DFT results

Within LAK, B substituting for N (next to 3 Mo and 3 W) in WMo3N4 (P-3m1) (1 in 16) (remark: doubtful: it includes the strain energy of another functional's geometry) is found to have a ΔE_sub of -0.23 eV.
rhombohedral InGa4P2As3 (R3m) was studied in PBE, where its heat of formation equals -0.32 eV/atom.
orthorhombic CsRbSe3 (Cmc2_1) was studied in MACE-MPA-0 (machine-learned potential), where its incompressibility equals 11 GPa.
Within PBEsol, N substituting for Ge in GeSi5 (P2/m) (1 in 4) is found to have a lattice constant a of 5.397 Å, a unit-cell parameter b of 3.783 Å, a unit-cell edge length c of 11.45 Å, an average bond length at the dopant site (4 nearest neighbors) of 2.118 Å and a relative variation of the volume per atom of -4.812 %.
Within PET-OMat-S (machine-learned potential), a neutral S interstitial in CdZnS2 (P3m1) (32-atom cell, from the pure elements) is found to have an E_f of 1.54 eV.
Within PBEsol, a (001)-oriented surface of orthorhombic W2Re (Fmmm) (19.9 Å thick layer) is found to have an average nearest-neighbor distance of 2.672 Å, a film thickness measured between the outermost atomic centers of 17.55 Å and a shortest interatomic distance of 2.631 Å.
Within MACE-MPA-0 (machine-learned potential), the (100) surface of GeSiO4 (Pmn21) (5.6 Å film) is found to have a specific surface energy of 0.67 J/m2.
The (0001) surface of hcp Co (P63/mmc) (12.1 Å film) was studied in PBE, where its specific surface energy equals 2.11 J/m2. When Co (β (HCP), P63/mmc) is measured, the mean surface energy is 2.1 J/m².
A phosphorus-on-silicon substitution (next to 2 C) in monoclinic GeSi3C3Sn (Cm) (x_P = 16.7%) was studied in r²SCAN, where its average DOS within approximately ±0.4 eV of the Fermi level equals 0.133 states/eV per atom.
A (0001)-oriented surface of rhombohedral boron subarsenide (R-3m) (7.9 Å thick layer) was studied in PBE, where its ionisation energy equals 5.49 eV.
monoclinic Pb6Zr3Ti3O16Cl2 (Cm) (middle pair) was studied in PBEsol+U, where its total spin moment per cell equals 2 μB and its max. atomic spin moment ms equals 0.569 μB.
α-cristobalite SiO2 (P41212) was studied in r²SCAN (remark: doubtful: it includes the strain energy of another functional's geometry), where its heat of formation equals -3.05 eV/atom. In the lab, SiO2 (P41212) shows a formation enthalpy of -907.8 kJ/mol (alpha cristobalite, 298 K).
A two-dimensional crystal of orthorhombic Ge2SSe (Pmc2_1) (2 layers thick) was studied in LDA (remark: doubtful), where its ionisation energy equals 4.83 eV. In the lab, Ge2SSe (alloy, Pnma) shows an ionisation energy of 5.6 eV (XPS).
Within r²SCAN, a (110)-oriented surface of cubic LiPd2Sn (Fm-3m) (4.4 Å thick layer) (remark: doubtful) is found to have an E_vac − EF of 4.09 eV.
A chlorine-on-sulfur substitution (next to 1 Nb and 2 W) in a sheet of NbW2S6 (site fraction 1/30) was studied in optB88-vdW (remark: doubtful: it includes the strain energy of another functional's geometry), where its ΔE_sub equals -0.23 eV.
A two-dimensional crystal of tetradymite-type Bi2Te2Se (2 layers thick) was studied in PBE+D3, where its conduction band minimum below the vacuum level equals 4.59 eV.
Within PBEsol, a neutral Si-on-Ti antisite (site 2 of 3) in NbTi3Si4 (Pmmm) (32-atom cell) is found to have a mean outward relaxation of the nearest neighbours around the defect of -0.003 Å and a maximum host-atom displacement of 0.156 Å.
Within LAK, the neutral aluminum vacancy in rhombohedral Sc2GaAlO6 (R3) (relative to the pure elements, supercell of 40 atoms) (remark: doubtful: it includes the strain energy of another functional's geometry) is found to have an E_f of 13.25 eV.
Within PBE, cubic SrLa2In (Fm-3m) (remark: doubtful: the cell and its end members may not have kept one structure) is found to have an energy relative to the composition-weighted average of Sr3In and La3In in their Fm-3m forms of 29.75 meV/atom.
Within PBE, the (110) surface of bcc Fe (Im-3m) (8.0 Å film) is found to have a spin polarization near the Fermi level of -4.05 % and a max. atomic spin moment ms of 2.577 μB.
Within PW91, WC-type molybdenum monophosphide is found to have an average DOS within approximately ±0.2 eV of the Fermi level of 0.384 states/eV per atom and a Fermi-surface average of vF of 6.270 10⁵ m/s.
A lead-on-aluminum substitution in rhombohedral InAlO3 (R3c) (site fraction 1/8) was studied in PBE+D3, where its total spin moment per cell equals 0.926 μB and its max. atomic spin moment ms equals 0.435 μB.
A (11-20)-oriented surface of rhombohedral GaAlO3 (R3c) (7.3 Å thick layer) was studied in PBEsol, where its conduction band minimum below the vacuum level equals 4.80 eV.
Within r²SCAN, a (001)-oriented surface of orthorhombic SnGe (Pmma) (6.3 Å thick hydrogen-passivated film) is found to have a conduction band minimum below the vacuum level of 4.28 eV.
The (110) surface of zinc-blende BP (F-43m) (7.9 Å film) was studied in SCAN (remark: doubtful: it includes the strain energy of another functional's geometry), where its specific surface energy equals 2.20 J/m2.
trigonal germanium(IV) selenide (P-3m1) was studied in PBE, where its average DOS within approximately ±0.2 eV of the Fermi level equals 0.287 states/eV per atom and its Fermi-surface average of vF equals 3.222 10⁵ m/s.
Within PBE, a (010)-oriented surface of orthorhombic ZrTa2C3 (Immm) (6.8 Å thick layer) is found to have an average DOS within approximately ±0.2 eV of the Fermi level of 0.215 states/eV per atom.
Within PBEsol, a sheet of Bi2GaSbS6 is found to have a heat of formation of -0.36 eV/atom.
Within PBEsol+D3(BJ), a (0001)-oriented surface of rhombohedral diindium trioxide (7.3 Å thick layer) is found to have a theoretical band gap Eg of 1.61 eV. Experiment gives bulk In2O3 (corundum (α), R-3c) an optical gap of 3.7 eV.
Within PBEsol, a (010)-oriented surface of orthorhombic Nb2AsP (Imm2) (6.8 Å thick layer) is found to have an E_vac − EF of 4.67 eV.
Within PBE+D3(BJ), a two-dimensional crystal of monoclinic NbWSn2S8 (Cm) (1L nanosheet) is found to have an E_vac − EF of 5.91 eV.
zinc-blende cadmium(II) selenide (F-43m) was studied in PBE0@PBE, where its theoretical band gap Eg equals 2.09 eV. Experimentally, CdSe (F-43m) has a band gap of 1.67 eV (zincblende).